Simulation summary

Compound	Symmetry	Functional	Result	lab value
C15 RbBi<sub>2</sub>	-	r²SCAN+rVV10	position of the strongest Raman peak 76 cm-1	-
Sr<sub>2</sub>NF	Fd-3m, No. 227	DFT (r2SCAN)	position of the strongest Raman peak 219 cm-1; percentage of the total Raman spectral area in the strongest line 72; absolute Raman efficiency of the dominant peak 1100 ×10⁻⁹ per cm per sr; total Raman efficiency S<sub>tot</sub> 1600 ×10⁻⁹ per cm per sr; Tr(ε<sub>∞</sub>)/3 4.29	-
KSr<sub>4</sub>(BO<sub>3</sub>)<sub>3</sub>	Ama2, No. 40	DFT (r2SCAN)	position of the strongest Raman peak 917 cm-1; percentage of the total Raman spectral area in the strongest line 16; absolute Raman efficiency of the dominant peak 11 ×10⁻⁹ per cm per sr; total Raman efficiency S<sub>tot</sub> 67 ×10⁻⁹ per cm per sr; Tr(ε<sub>∞</sub>)/3 2.93	-
C15 ZrMo<sub>2</sub>	-	DFT (r2SCAN)	position of the strongest Raman peak 195 cm-1	-
TeO<sub>2</sub>	C2/c, No. 15	r²SCAN+rVV10 and r²SCAN	position of the strongest Raman peak 230 cm-1; percentage of the total Raman spectral area in the strongest line 35; absolute Raman efficiency of the dominant peak 900 ×10⁻⁹ per cm per sr; total Raman efficiency S<sub>tot</sub> 2600 ×10⁻⁹ per cm per sr; Tr(ε<sub>∞</sub>)/3 4.49	TeO2 (alpha, tetragonal paratellurite, P41212): electronic permittivity 5.38 (single crystal, along c, 300 K, FT-IR reflectance)
BaSr<sub>2</sub>GaO<sub>4</sub>F	I4/mcm, No. 140	DFT (r2SCAN)	position of the strongest Raman peak 660 cm-1; percentage of the total Raman spectral area in the strongest line 41; absolute Raman efficiency of the dominant peak 48 ×10⁻⁹ per cm per sr; total Raman efficiency S<sub>tot</sub> 120 ×10⁻⁹ per cm per sr; Tr(ε<sub>∞</sub>)/3 3.43	-
PX-phase PbTiO<sub>3</sub>	-	DFT (r2SCAN)	position of the strongest Raman peak 295 cm-1; percentage of the total Raman spectral area in the strongest line 21; absolute Raman efficiency of the dominant peak 560 ×10⁻⁹ per cm per sr; total Raman efficiency S<sub>tot</sub> 2700 ×10⁻⁹ per cm per sr; Tr(ε<sub>∞</sub>)/3 5.31	PbTiO3 (P4mm): electronic permittivity 6.25
defect chalcopyrite CdAl<sub>2</sub>Te<sub>4</sub>	-	r²SCAN+rVV10 and r²SCAN	position of the strongest Raman peak 102 cm-1; percentage of the total Raman spectral area in the strongest line 57; absolute Raman efficiency of the dominant peak 4100 ×10⁻⁹ per cm per sr; total Raman efficiency S<sub>tot</sub> 7300 ×10⁻⁹ per cm per sr; Tr(ε<sub>∞</sub>)/3 7.16	-
Zr2TiSnO8	P2	DFT (r2SCAN)	position of the strongest Raman peak 401 cm-1; percentage of the total Raman spectral area in the strongest line 17; absolute Raman efficiency of the dominant peak 210 ×10⁻⁹ per cm per sr; total Raman efficiency S<sub>tot</sub> 1200 ×10⁻⁹ per cm per sr; Tr(ε<sub>∞</sub>)/3 4.93	-
beta-Ge<sub>3</sub>N<sub>4</sub>	P6<sub>3</sub>/m, No. 176	DFT (r2SCAN)	position of the strongest Raman peak 113 cm-1; percentage of the total Raman spectral area in the strongest line 39; absolute Raman efficiency of the dominant peak 75 ×10⁻⁹ per cm per sr; total Raman efficiency S<sub>tot</sub> 190 ×10⁻⁹ per cm per sr; Tr(ε<sub>∞</sub>)/3 4.77	-
ZnBeS<sub>2</sub>	I-42d, No. 122	DFT (r2SCAN)	position of the strongest Raman peak 320 cm-1; percentage of the total Raman spectral area in the strongest line 48; absolute Raman efficiency of the dominant peak 130 ×10⁻⁹ per cm per sr; total Raman efficiency S<sub>tot</sub> 270 ×10⁻⁹ per cm per sr; Tr(ε<sub>∞</sub>)/3 5.23	-
CsC<sub>4</sub>O<sub>3</sub>SF<sub>9</sub>	P2<sub>1</sub>, No. 4	r²SCAN+rVV10 and r²SCAN	position of the strongest Raman peak 1015 cm-1; percentage of the total Raman spectral area in the strongest line 11; absolute Raman efficiency of the dominant peak 13 ×10⁻⁹ per cm per sr; total Raman efficiency S<sub>tot</sub> 120 ×10⁻⁹ per cm per sr; Tr(ε<sub>∞</sub>)/3 2.05	-
AgZn<sub>2</sub>AlS<sub>4</sub>	I-42m, No. 121	DFT (r2SCAN)	position of the strongest Raman peak 277 cm-1; percentage of the total Raman spectral area in the strongest line 31; absolute Raman efficiency of the dominant peak 150 ×10⁻⁹ per cm per sr; total Raman efficiency S<sub>tot</sub> 490 ×10⁻⁹ per cm per sr; Tr(ε<sub>∞</sub>)/3 5.40	-
ordered In<sub>0.25</sub>Ga<sub>1.75</sub>O<sub>3</sub>	P-1, No. 2	DFT (r2SCAN)	position of the strongest Raman peak 191 cm-1; percentage of the total Raman spectral area in the strongest line 18; absolute Raman efficiency of the dominant peak 27 ×10⁻⁹ per cm per sr; total Raman efficiency S<sub>tot</sub> 150 ×10⁻⁹ per cm per sr; Tr(ε<sub>∞</sub>)/3 3.81	-
Zn<sub>3</sub>Te<sub>2</sub>Se	Cc, No. 9	r²SCAN+rVV10 and r²SCAN	position of the strongest Raman peak 175 cm-1; percentage of the total Raman spectral area in the strongest line 23; absolute Raman efficiency of the dominant peak 85 ×10⁻⁹ per cm per sr; total Raman efficiency S<sub>tot</sub> 380 ×10⁻⁹ per cm per sr; Tr(ε<sub>∞</sub>)/3 7.43	-
BaAg<sub>2</sub>MgV<sub>2</sub>O<sub>8</sub>	P-3, No. 147	DFT (r2SCAN)	position of the strongest Raman peak 854 cm-1; percentage of the total Raman spectral area in the strongest line 40; absolute Raman efficiency of the dominant peak 660 ×10⁻⁹ per cm per sr; total Raman efficiency S<sub>tot</sub> 1700 ×10⁻⁹ per cm per sr; Tr(ε<sub>∞</sub>)/3 4.21	-
Al4CO4	Cmc21	DFT (r2SCAN)	position of the strongest Raman peak 184 cm-1; percentage of the total Raman spectral area in the strongest line 16; absolute Raman efficiency of the dominant peak 12 ×10⁻⁹ per cm per sr; total Raman efficiency S<sub>tot</sub> 79 ×10⁻⁹ per cm per sr; Tr(ε<sub>∞</sub>)/3 3.14	-
ScSiSe<sub>3</sub>	R-3, No. 148	r²SCAN+rVV10 and r²SCAN	position of the strongest Raman peak 158 cm-1; percentage of the total Raman spectral area in the strongest line 31; absolute Raman efficiency of the dominant peak 1700 ×10⁻⁹ per cm per sr; total Raman efficiency S<sub>tot</sub> 5300 ×10⁻⁹ per cm per sr; Tr(ε<sub>∞</sub>)/3 7.19	-
Ga7S10	R32	DFT (r2SCAN)	position of the strongest Raman peak 342 cm-1; percentage of the total Raman spectral area in the strongest line 14; absolute Raman efficiency of the dominant peak 350 ×10⁻⁹ per cm per sr; total Raman efficiency S<sub>tot</sub> 2500 ×10⁻⁹ per cm per sr; Tr(ε<sub>∞</sub>)/3 5.23	-
Bi<sub>3</sub>ScS<sub>6</sub>	R-3, No. 148	r²SCAN+rVV10 and r²SCAN	position of the strongest Raman peak 58 cm-1; percentage of the total Raman spectral area in the strongest line 31; absolute Raman efficiency of the dominant peak 7400 ×10⁻⁹ per cm per sr; total Raman efficiency S<sub>tot</sub> 24000 ×10⁻⁹ per cm per sr; Tr(ε<sub>∞</sub>)/3 9.50	-
CaMoO4	I41/amd	DFT (r2SCAN)	position of the strongest Raman peak 946 cm-1; percentage of the total Raman spectral area in the strongest line 35; absolute Raman efficiency of the dominant peak 220 ×10⁻⁹ per cm per sr; total Raman efficiency S<sub>tot</sub> 640 ×10⁻⁹ per cm per sr; Tr(ε<sub>∞</sub>)/3 3.22	-
LaGa<sub>3</sub>(BO<sub>3</sub>)<sub>4</sub>	R32, No. 155	DFT (r2SCAN)	position of the strongest Raman peak 374 cm-1; percentage of the total Raman spectral area in the strongest line 13; absolute Raman efficiency of the dominant peak 6.9 ×10⁻⁹ per cm per sr; total Raman efficiency S<sub>tot</sub> 51 ×10⁻⁹ per cm per sr; Tr(ε<sub>∞</sub>)/3 3.40	-
MgZnPdO<sub>4</sub>	Imma, No. 74	DFT (r2SCAN)	position of the strongest Raman peak 563 cm-1; percentage of the total Raman spectral area in the strongest line 45; absolute Raman efficiency of the dominant peak 2300 ×10⁻⁹ per cm per sr; total Raman efficiency S<sub>tot</sub> 5200 ×10⁻⁹ per cm per sr; Tr(ε<sub>∞</sub>)/3 5.78	-
RbBe<sub>2</sub>F<sub>5</sub>	C2, No. 5	DFT (r2SCAN)	position of the strongest Raman peak 389 cm-1; percentage of the total Raman spectral area in the strongest line 40; absolute Raman efficiency of the dominant peak 5.3 ×10⁻⁹ per cm per sr; total Raman efficiency S<sub>tot</sub> 13 ×10⁻⁹ per cm per sr; Tr(ε<sub>∞</sub>)/3 1.84	-
Zn4Se3S	R3m	DFT (r2SCAN)	position of the strongest Raman peak 116 cm-1; percentage of the total Raman spectral area in the strongest line 20; absolute Raman efficiency of the dominant peak 13 ×10⁻⁹ per cm per sr; total Raman efficiency S<sub>tot</sub> 67 ×10⁻⁹ per cm per sr; Tr(ε<sub>∞</sub>)/3 6.16	-
chalcopyrite BeSnP<sub>2</sub>	-	DFT (r2SCAN)	position of the strongest Raman peak 312 cm-1; percentage of the total Raman spectral area in the strongest line 49; absolute Raman efficiency of the dominant peak 10000 ×10⁻⁹ per cm per sr; total Raman efficiency S<sub>tot</sub> 21000 ×10⁻⁹ per cm per sr; Tr(ε<sub>∞</sub>)/3 9.81	-
Sr<sub>4</sub>BiPO	I4mm, No. 107	r²SCAN+rVV10 and r²SCAN	position of the strongest Raman peak 97 cm-1; percentage of the total Raman spectral area in the strongest line 35; absolute Raman efficiency of the dominant peak 280 ×10⁻⁹ per cm per sr; total Raman efficiency S<sub>tot</sub> 790 ×10⁻⁹ per cm per sr; Tr(ε<sub>∞</sub>)/3 7.16	-
CuAlSeS	Cc, No. 9	DFT (r2SCAN)	position of the strongest Raman peak 258 cm-1; percentage of the total Raman spectral area in the strongest line 50; absolute Raman efficiency of the dominant peak 1200 ×10⁻⁹ per cm per sr; total Raman efficiency S<sub>tot</sub> 2400 ×10⁻⁹ per cm per sr; Tr(ε<sub>∞</sub>)/3 6.47	-
ordered Hg<sub>0.2</sub>Cd<sub>0.8</sub>S	R3m, No. 160	r²SCAN+rVV10 and r²SCAN	position of the strongest Raman peak 197 cm-1; percentage of the total Raman spectral area in the strongest line 43; absolute Raman efficiency of the dominant peak 440 ×10⁻⁹ per cm per sr; total Raman efficiency S<sub>tot</sub> 1000 ×10⁻⁹ per cm per sr; Tr(ε<sub>∞</sub>)/3 6.19	-
Sr<sub>2</sub>B<sub>2</sub>S<sub>5</sub>	P1, No. 1	r²SCAN+rVV10 and r²SCAN	position of the strongest Raman peak 418 cm-1; percentage of the total Raman spectral area in the strongest line 13; absolute Raman efficiency of the dominant peak 100 ×10⁻⁹ per cm per sr; total Raman efficiency S<sub>tot</sub> 810 ×10⁻⁹ per cm per sr; Tr(ε<sub>∞</sub>)/3 3.94	-
Al<sub>3</sub>AsTe<sub>3</sub>	Cm, No. 8	r²SCAN+rVV10 and r²SCAN	position of the strongest Raman peak 126 cm-1; percentage of the total Raman spectral area in the strongest line 37; absolute Raman efficiency of the dominant peak 3500 ×10⁻⁹ per cm per sr; total Raman efficiency S<sub>tot</sub> 9300 ×10⁻⁹ per cm per sr; Tr(ε<sub>∞</sub>)/3 7.77	-
Bi<sub>2</sub>P<sub>4</sub>O<sub>13</sub>	C2/c, No. 15	DFT (r2SCAN)	position of the strongest Raman peak 129 cm-1; percentage of the total Raman spectral area in the strongest line 9; absolute Raman efficiency of the dominant peak 54 ×10⁻⁹ per cm per sr; total Raman efficiency S<sub>tot</sub> 570 ×10⁻⁹ per cm per sr; Tr(ε<sub>∞</sub>)/3 3.10	-